DFT results

GaScN2 (R-3m)
functional: DFT (PBE)
volume: 11 Å³/atom

ReRu9 (P-6m2), -0.5% biaxial strain in the (0001) plane
functional: DFT-LDA
lattice constant a: 2.666 Å
lattice constant c: 21.18 Å
density: 13.96 g/cm³
mean distance to the nearest neighbour: 2.614 Å
shortest distance from Re to its first shell of neighbours: 2.640 Å
longest distance from Re to its first shell of neighbours: 2.666 Å

AgH4YO4 (P2/m)
functional: PBE+D3(BJ)
electron effective mass: 0.43 m_e

alpha-calcium fluoride, +6.75% shear deformation between [001] and [110]
functional: HSEsol
computed smallest direct gap: 9.612 eV
measured: unstrained CaF2 (Fm-3m): smallest direct gap = 12.1 eV (far-UV reflectance)

AgCo (P-6m2), ε_[11-20] = -3%, uniaxial
functional: MACE-MPA-0 (machine-learned potential)
energy relative to the unstrained cell: 7.281 meV/atom
uniaxial stress, positive in tension: -5.630 GPa

Ga5InP3As3 (Pm), +3% strain along the [001] axis, no transverse cell relaxation
functional: MACE-MPA-0+D3(BJ) (machine-learned potential)
energy relative to the unstrained cell: 8.028 meV/atom
uniaxial stress, positive in tension: 3.730 GPa

L12 Fe3Ni (Pm-3m)
functional: DFT (PBEsol)
remark: doubtful
longitudinal speed of sound in a polycrystal: 5.912 km/s
transverse speed of sound in a polycrystal: 3.323 km/s
elastic Debye temperature: 502.0 K

LiMnSb2 (P4/nmm)
functional: PET-OMat-S (machine-learned potential)
volume: 21 Å³/atom

Hf3Zr2S10 (C2/m), -1% uniaxial strain along [010]
functional: PET-OMat-S+D3(BJ) (machine-learned potential)
volume: 21 Å³/atom

GeTiO4 (Pmn21), in the unit cell of GeSiO4
functional: DFT (PBE)
computed smallest direct gap: 2.371 eV

BiMnNa (P4/nmm), (110) biaxial strain, ε = -0.75%
functional: DFT (PBE)
magnetic moment: 0.0 μB/atom

hexagonal LaCl3 (P63/m), -2.4% biaxial strain in the (0001) plane
functional: GW (G0W0 from PBE)
computed band gap: 7.2 eV
measured: unstrained LaCl3 (P63/m): optical gap = 6.53 eV (10 K, luminescence excitation spectrum)

zinc-blende ZnSe (F-43m)
functional: DFT (PBEsol)
volume: 22 Å³/atom
measured: volume = 22.55 Å³/atom (diffraction)

CuAgSc2Cl8 (P-4), (110) biaxial strain, ε = +3%
functional: DFT (PBEsol)
energy relative to the unstrained cell: 1.481 meV/atom
mean in-plane stress, positive in tension: 0.359 GPa

RuBiO3 (R3m)
functional: DFT (PBEsol)
magnetic moment: 0.1 μB/atom

novgorodovaite (CaCH2O3Cl), +2% (001) biaxial strain, out-of-plane dimension fixed
functional: DFT (PBEsol)
energy relative to the unstrained cell: 3.843 meV/atom
mean in-plane stress, positive in tension: 2.958 GPa